{"compound": "L10 FeNi", "system": "at 1.5 GPa", "experiment": "FeNi (P4/mmm) at ambient pressure: volume 11.49 Å³/atom (diffraction)", "method": "DFT (r2SCAN)", "volume [Å³ per atom]": 11}
{"compound": "ordered GaP₀.₄As₀.₄Sb₀.₂", "space_group": "#8", "system": "biaxial ε∥ = -4.5%, (001) plane", "method": "GFN1-xTB (tight binding)", "volume [Å³ per atom]": 23}
{"compound": "DyNi₂B₂ (dysprosium nickel boride)", "space_group": "#15", "method": "DFT (PBE)", "volume [Å³ per atom]": 12}
{"compound": "defect chalcopyrite CdGa₂Te₄", "experiment": "volume 31.32 Å³/atom (diffraction)", "method": "DFT (PBE)", "volume [Å³ per atom]": 34}
{"compound": "LuGaO₃ (lutetium gallium oxide)", "space_group": "#194", "system": "biaxial ε∥ = -0.8%, (112̄0) plane", "method": "DFT (PBE)", "volume [Å³ per atom]": 12}
{"compound": "MnHgSe2", "space_group": "Cm", "system": "+2% uniaxial strain along [001]", "method": "SevenNet-0+D3(BJ) (machine-learned potential)", "volume [Å³ per atom]": 27}
{"compound": "Pb₂PdHgO₄ (lead palladium mercury oxide)", "space_group": "#123", "method": "SevenNet-0 (machine-learned potential)", "volume [Å³ per atom]": 19}
{"compound": "Ba₂TiTaO₆ (barium titanium tantalum oxide)", "space_group": "#123", "system": "uniaxially strained by +0.8% along [001]", "method": "revPBE", "volume [Å³ per atom]": 14}
{"compound": "Al2AsSb", "space_group": "P3m1", "system": "-1% biaxial strain in the (0001) plane", "method": "WC", "volume [Å³ per atom]": 26}
{"compound": "NbS₂Cl₂", "space_group": "#12", "experiment": "volume 21.90 Å³/atom (diffraction)", "method": "PBE+D3(BJ)", "volume [Å³ per atom]": 21}
{"compound": "AgInCuSn", "space_group": "Pm", "method": "DFT (LDA)", "volume [Å³ per atom]": 19}
{"compound": "intermetallic CoPd₃Cu₂Sn₆", "space_group": "#164", "system": "uniaxially strained by -3% along [0001]", "method": "DFT (PBEsol)", "volume [Å³ per atom]": 18}
{"compound": "intermetallic TiNbRu₂", "space_group": "#123", "method": "revPBE", "volume [Å³ per atom]": 16}
{"compound": "Cu4Cl3Br", "space_group": "P4/mmm", "method": "PET-MAD-S 1.6 (machine-learned potential)", "volume [Å³ per atom]": 17}
{"compound": "Ga₄AsN₃", "space_group": "#215", "method": "DFT (PBEsol)", "volume [Å³ per atom]": 14}
{"compound": "Ba2TiSnO6", "space_group": "P4/mmm", "system": "-2% biaxial strain in the (001) plane", "method": "SevenNet-l3i5 (machine-learned potential)", "volume [Å³ per atom]": 14}